DFT results

| formula | symmetry | system | functional | remark | result | lab value |
|---|---|---|---|---|---|---|
| La₂Fe₂Al₂C(010) | C2/m, no. 12 | slab thickness = 10.5 Å | HSE06 | - | calculated band-gap energy 0.00 eV | - |
| LiLuTe₂(112̄0) | R3̄m, no. 166 | slab thickness = 10.5 Å | mBEEF | - | valence band maximum below the vacuum level 5.12 eV | - |
| ordered AlP₀.₁₂₅As₀.₆₂₅Sb₀.₂₅ | Cm, no. 8 | zinc on the aluminum site (site 3 of 8), 1 of 24 replaced | r2SCAN | doubtful | substitutional energy 1.10 eV | - |
| In₂S(101̄0) | P31m, no. 157 | slab thickness = 17.1 Å | HSE06 | - | electron affinity 3.90 eV | - |
| Mn₂FeSi | I4/mmm, no. 139 | neutral missing silicon atom, 32-atom simulation cell | r2SCAN | doubtful: the cell may not be fully relaxed | net magnetic moment of the simulation cell (spin only) 60.22 μ_B; maximum spin magnetic moment on a single atom 3.328 μ_B | - |
| NbWMo₂Si₈ | P4/mmm, no. 123 | neutral missing niobium atom, 48-atom simulation cell | r2SCAN | - | mean outward relaxation of the nearest neighbours around the defect -0.036 Å; largest displacement of a host atom 0.060 Å | - |
| Rb2InBiBrCl5 | P1 | - | HSE06 | - | ΔH_mix relative to Rb₂InBiCl₆ (R3) and Rb₂InBiBr₆ (R3) -0.528 meV/atom | - |
| Na₂AgCl₃(010) | Immm, no. 71 | slab thickness = 11.1 Å | mBEEF | doubtful: it includes the strain energy of another functional's geometry | surface energy per unit area 0.19 J m-2 | - |
| NdScO3 | Pnma | - | r2SCAN | - | maximum spin magnetic moment on a single atom 2.670 μ_B | ordered moment 2.07 μB (for Nd, 0.5 K, powder neutron diffraction) |
| NbVMo2B4 | Amm2 | - | MACE-MPA-0 (machine-learned potential) | - | bulk elastic modulus 319 GPa | - |
| PdAgO₂(100) | C2/m, no. 12 | slab thickness = 5.7 Å | WC | - | electron affinity 3.82 eV | - |
| Zr₂CuSi₄(001) | Cmcm, no. 63 | slab thickness = 7.3 Å | EV93 | - | workfunction 3.91 eV | - |
| SrO3 | Aea2 | (010) surface, 12.9 Å film | LDA | - | electron affinity 2.19 eV | - |
| ZnInSn | F-43m | - | MACE-MPA-0 (machine-learned potential) | - | mean atomic volume 25.3 Å³ per atom | - |
| YNiSiN(100) | P4/nmm, no. 129 | slab thickness = 9.0 Å | r2SCAN | - | calculated band-gap energy 0.00 eV | - |
| GdOs2Si2 | I4/mmm | (100) surface, 6.2 Å film | HSE06 | - | density of electronic states g(E) within roughly 0.2 eV on either side of the Fermi level 0.511 states/eV per atom; spin polarisation of the electronic states near the Fermi level 17.54 %; maximum spin magnetic moment on a single atom 7.143 μ_B | - |